When the Pd-Au-Sn compound PdAuSn4 (P4/mmm) is calculated with HSE06, the volume is 24 Å³/atom.
When Al2Se5 (aluminum selenide) (C2/m) (uniaxial strain ∥ [010]: -1%) is calculated with rVV10, the volume is 26 Å³/atom.
When the Ba-Mg-Pd-Zn compound BaMgPd2Zn (I-4m2) is calculated with r²SCAN, the volume is 22 Å³/atom.
We ran r²SCAN on the Ta-Au compound Ta3Au (Cmmm) and found that its volume is 18 Å³/atom. Experimentally, Ta3Au (Pm-3n) has a volume of 17.78 Å³/atom (diffraction).
When pyrochlore Cd2Nb2O7 is calculated with r²SCAN, the volume is 13 Å³/atom. As measured, it has a volume of 12.67 Å³/atom (diffraction).
When Al2 Nb1 O8 P1 (Cmmm) is calculated with GGA-PBEsol, the volume is 9 Å³/atom.
When the Ti-W compound Ti3W5 (C2) is calculated with r²SCAN, the volume is 16 Å³/atom.
When the Li-Tl compound Li3Tl (Fm-3m) (at p = 1.5 GPa) is calculated with PET-OMAD-S (machine-learned potential), the volume is 17 Å³/atom. Measurements on Li3Tl (Fm-3m) at ambient pressure find a volume of 18.55 Å³/atom (diffraction).
When Ga2 In2 S3 Se1 (P3m1) (at p = 4.5 GPa) is calculated with rVV10, the volume is 23 Å³/atom.
We ran GGA-PBEsol on Br2 Cl4 In1 Li1 Na2 (P1) (uniaxial strain ∥ [100]: -1.6%) and found that its volume is 26 Å³/atom.
When the Pd-Zn compound Pd3Zn (Pm-3m) is calculated with SCAN, the volume is 14 Å³/atom.
When RbHS (R3m) (at 3 GPa) is calculated with r²SCAN, the volume is 22 Å³/atom.
We ran r²SCAN on the Mg-Pt-Zn compound MgPtZn (Amm2) and found that its volume is 15 Å³/atom.
We ran LAK on Mn2N (P63/mmc) (at 2 GPa) and found that its volume is 9 Å³/atom.
When the Sc-Cu-Zn compound ScCu2Zn (Fm-3m) is calculated with HSE06, the volume is 15 Å³/atom.
When ScBiO4 (scandium bismuth oxide) (P2/c) is calculated with SevenNet-l3i5+D3(BJ) (machine-learned potential), the volume is 13 Å³/atom.